{"compound": "cubic CaCrO3", "system": "pressurized to 2.5 GPa", "method": "PBEsol", "density of states within about 0.2 eV of the Fermi level [states/eV per atom]": 0.720, "largest spin moment on one atom [μB]": 1.458, "measured": "CaCrO3 (perovskite, Pnma) at ambient pressure: ordered moment = 1.2 μB (for Cr, quoted experimental value)"}
{"compound": "Y3TiO6", "space_group": "P-62m", "system": "(0001) plane strained biaxially by +2%", "method": "PBEsol", "density of states within about 0.2 eV of the Fermi level [states/eV per atom]": 0.448, "spin polarisation near the Fermi level [%]": 69.78, "largest spin moment on one atom [μB]": 0.493, "energy relative to the unstrained cell [meV/atom]": 5.577, "mean in-plane stress, positive in tension [GPa]": 2.765}